Simulation summary

formula	space group	system	method	remark	result	experiment
InAlSb2	Cm	(010) slab, 8.6 Å thick film	DFT (PBE)	doubtful	density of states within about 0.2 eV of the Fermi level 0.322 states/eV per atom	-
ZrTiO4	C2	(100) slab, 7.3 Å thick film	DFT (PBEsol)	-	ionization potential 7.62 eV	-
MgCd2ZnS4	Pm	neutral Mg vacancy, under -1.2% of biaxial strain in the (001) plane ({10-10} on the underlying hexagonal axes), 32-atom cell	DFT (PBEsol)	doubtful: the moment doesn't fit the electron count, so bands are partly filled on this k-mesh	computed widest gap near the Fermi level 1.711 eV; computed gap between filled and empty levels 0.000 eV	-
AlIn	P4/mmm	Zn_In defect, sublattice concentration 1/16	DFT (PBE)	-	substitution energy 0.21 eV	-
K4Pb2P2BrCl	Immm	-	PBE+D3	-	formation energy -0.73 eV/atom	-
ThPd2H2	P6/mmm	(11-20) slab, 9.2 Å thick film	r2SCAN meta-GGA	-	density of states within about 0.2 eV of the Fermi level 0.443 states/eV per atom	-
Li2CaGeO4	I-42m	(100) slab, 10.3 Å thick film	DFT (PBE)	-	ionization potential 6.97 eV	-
pseudobrookite-type MgTi2O5	-	(001) slab, 5.1 Å thick film	RPBE	-	ionization potential 5.89 eV	-
Li2MnO2	P-3m1	(0001) slab, 10.5 Å thick film	PW91	doubtful: it includes the strain energy of another functional's geometry	surface energy 0.48 J/m2	-
matlockite-type BaFBr	-	Br_i× defect, 24-atom supercell, referenced to the pure elements	DFT (PBEsol)	-	formation energy 2.24 eV	-
Sc2In2AlN5	Imm2	Sc_In× defect (site 2 of 2), 30-atom supercell, referenced to the pure elements	PET-OMat-S (machine-learned potential)	-	formation energy -4.70 eV	-
CaSi	-	(100)-oriented film, ca. 11 Å thick	r2SCAN meta-GGA	-	work function 3.62 eV	-
Nb3In	Pm-3n	In_Nb× defect, indium-rich, 32 atoms/cell	PET-OMAD-S (machine-learned potential)	-	formation energy 0.08 eV	-
Ba3ZrTi2O9	Amm2	P_O defect (next to 2 Ti), 11.1% P doping	DFT (PBE)	doubtful: the moment doesn't fit the electron count, so bands are partly filled on this k-mesh	net spin moment of the cell 0.714 μB; largest spin moment on one atom 0.341 μB	-
HfSnO4	Cmmm	(010) surface, 10.4 Å film	DFT (PBE)	-	computed smallest direct gap 1.293 eV	-
AlIn2Ga3Sb6	P31m	-	MACE-MPA-0 (machine-learned potential)	-	formation energy -0.15 eV/atom	-
CoNiCu	Imm2	(100) slab, 6.2 Å thick film	DFT (PBEsol)	-	magnetic moment 0.81 μB/atom	-
cubic ZnIn2S4	Fd-3m	-	PBE+D3(BJ)	-	computed band gap 1.36 eV	band gap = 2.4 eV (spinel, 80 K, photoluminescence and resonant Raman)
Cs3RbGa4S8	C2	-	r2SCAN meta-GGA	-	formation energy -1.24 eV/atom	-
layered hexagonal AlN	-	(10-10) slab, 11.5 Å thick film	GLLB-SC	-	computed band gap 3.73 eV	bulk AlN (phase not stated): band gap = 6.2 eV (298 K, second group's measurement, ±0.1 eV, optical absorption)
WMoSe2Te2	P3m1	Bi_Se defect (site 1 of 4), sublattice concentration 1/16	rVV10	-	substitution energy 2.17 eV	-
RbAuI2Br	P-1	-	HSEsol	-	computed band gap 0.59 eV	-
MgGeO3	C2/m	-	MACE-MPA-0+D3(BJ) (machine-learned potential)	without LO-TO splitting	highest zone-center phonon 803 cm-1	MgGeO3 (R-3): highest zone-centre phonon = 722 cm⁻¹ (powder, Raman and infrared spectroscopy)
MnGeCl6	R3	sheet, 1 layer	rev-vdW-DF2	-	formation energy -0.96 eV/atom	-